First-principles data

According to DFT (PBEsol), Rb2InBiBr4Cl2 (P1, No. 1) has a volume of 37.1 Å³/atom.

At the PET-MAD-S 1.6 (machine-learned potential) level, Mg2CdZnS4 (R3m, No. 160) shows a volume of 17.9 Å³/atom.

At the HSE06 hybrid DFT level, Ca2RhLiN (P4/mmm, No. 123) shows a volume of 19.4 Å³/atom.

At the MACE-MPA-0+D3(BJ) (machine-learned potential) level, AuAlS2 (R-3m, No. 166) shows a volume of 19.1 Å³/atom.

At the vdW-DF3-opt2 level, Li2HfI6 (R-3) shows a volume of 33.5 Å³/atom.

At the r2SCAN+D3(BJ) level, Sb2Se2Te (R3m, No. 160) (uniaxial strain ε = -1% along [0001]) shows a volume of 28.7 Å³/atom. Experiment gives unstrained Sb2Se2Te (R3m) a volume of 28.79 Å³/atom (diffraction).

At the HSE06 hybrid DFT level, SrCa2Zn (P4/mmm) shows a volume of 37.1 Å³/atom.

According to DFT (PBEsol), FeNi3 (I4/mmm, No. 139) has a volume of 10.6 Å³/atom. In experiments on FeNi3 (Pm-3m), the volume is 11.14 Å³/atom (diffraction).

At the HSE03 level, Co2ZrGe2 (I4/mmm) (+0.8% biaxial strain in the (110) plane) shows a volume of 14.4 Å³/atom.

At the PET-OMat-S (machine-learned potential) level, Tl3VSe4 (I-43m, No. 217) shows a volume of 31.0 Å³/atom.

At the HSE06 hybrid DFT level, Al4NAs3 (Amm2, No. 38) shows a volume of 19.2 Å³/atom.

At the PET-OMat-S (machine-learned potential) level, AuCu4Sn (F-43m, No. 216) shows a volume of 14.6 Å³/atom.